DFT results

- Mo4S5Se3 (Pm): PBE+D3(BJ) lattice constant a 5.531 Å, lattice constant b 3.195 Å, lattice constant c 12.33 Å
- Sb2SSeTe (P21/m), (010) surface, 4.1 Å film: PBEsol surface energy 0.2 J/m2
- Al4N3P (P3m1), neutral Li interstitial, 32-atom cell, from the pure elements: PBEsol defect formation energy 1.1 eV
- TaNb2C3 (I4/mmm), neutral C vacancy (next to 2 Nb and 4 Ta), 30-atom cell, from the pure elements: r²SCAN defect formation energy 0.7 eV
- MgZnO$_{2}$ (P3m1, trigonal): mBJ calculated widest gap near the Fermi level 3.539 eV, calculated gap between filled and empty levels 3.539 eV; vs experiment: Mg0.5Zn0.5O (alloy): band gap = 4.5 eV (film, metastable solid solution)
- W, (111) surface plane, thickness t = 7.3 Å: PBEsol work function 4.4 eV; vs experiment: work function = 4.49 eV (bcc, (111) face, mean of 11 values, field emission)
- Cr3Si-type Nb$_{3}$Pt, neutral Nb$_\text{Pt}$ defect, 32-site supercell, μ_Pt at the Pt-rich limit: PET-OMat-S (machine-learned potential) defect formation energy 2.6 eV
- AgLiS (Cmcm, orthorhombic), (100) surface plane, thickness t = 9.0 Å: PBE ionization energy 5.1 eV
- GaAsP$_{2}$ (Cm, monoclinic), 2D form, number of layers: 1: PBE0@PBE (remark: doubtful) electron affinity 4.5 eV
- bcc Fe (Im-3m), (110) surface, 13.8 Å film: PBEsol density of states within about 0.2 eV of the Fermi level 1.047 states/eV per atom, spin polarisation near the Fermi level 25.48 %, largest spin moment on one atom 2.438 μB
- CuAl2-type CrSb2 (I4/mcm), (101) surface, 4.3 Å film: LDA (remark: doubtful: it includes the strain energy of another functional's geometry) surface energy 1.0 J/m2
- WMo$_{3}$N$_{4}$ (P$\bar{6}$m2, hexagonal), neutral N$_\text{i}$ defect, 32 atoms per supercell: LDA density of states within about 0.4 eV of the Fermi level 0.360 states/eV per atom
- Ta$_{2}$Ti$_{2}$P$_{3}$N (I4/mmm, tetragonal): SevenNet-0 (machine-learned potential) volume 14 Å³/atom
- vacancy-ordered double perovskite Cs$_{2}$PbCl$_{6}$, (110) surface plane, thickness t = 7.7 Å: PBE+D3(BJ) (remark: doubtful: it includes the strain energy of another functional's geometry) surface energy 0.2 J/m2
- InAlO$_{3}$ (C2/m, monoclinic): PBEsol bulk modulus 156 GPa
- Hf3C2N (Immm), (001) surface, 9.7 Å film: SevenNet-0 (machine-learned potential) surface energy 3.2 J/m2
- MgCdSSe (P3m1), neutral S-on-Se antisite, 36-atom cell: r²SCAN calculated widest gap near the Fermi level 1.997 eV, calculated gap between filled and empty levels 1.997 eV
- Al4GaB7N12 (P3m1): PBEsol longitudinal speed of sound in a polycrystal 11.49 km/s, transverse speed of sound in a polycrystal 6.713 km/s, elastic Debye temperature 1117 K
- TaW$_{2}$C$_{3}$ (P$\bar{6}$m2, hexagonal), (11$\bar{2}$0) surface plane, thickness t = 8.8 Å: PBEsol density of states within about 0.2 eV of the Fermi level 0.523 states/eV per atom
- CsBaSb$_{4}$ (Pm, monoclinic), neutral Cs$_\text{Ba}$ defect, relative to the pure elements, supercell of 36 atoms: PBE defect formation energy 1.9 eV
- AlGa$_{3}$P$_{2}$As$_{2}$ (Pm, monoclinic): PBEsol volume 21 Å³/atom
- Ga$_{2}$TeSe (R3m, rhombohedral), 2D form, number of layers: 1: r2SCAN+D3(BJ) calculated smallest direct gap 1.723 eV; vs experiment: GaTe0.5Se0.5 (alloy, monoclinic, C2/m): band gap = 1.8 eV (nanostructure, photoluminescence)
- Sb$_{2}$Se$_{2}$Te, 2D form: PBE ionization energy 5.5 eV
- Ga$_{2}$AsSb (Pmc2$_{1}$, orthorhombic): vdW-DF-cx calculated band gap 0.0 eV; vs experiment: GaAs0.5Sb0.5 (alloy, F-43m): band gap = 0.81 eV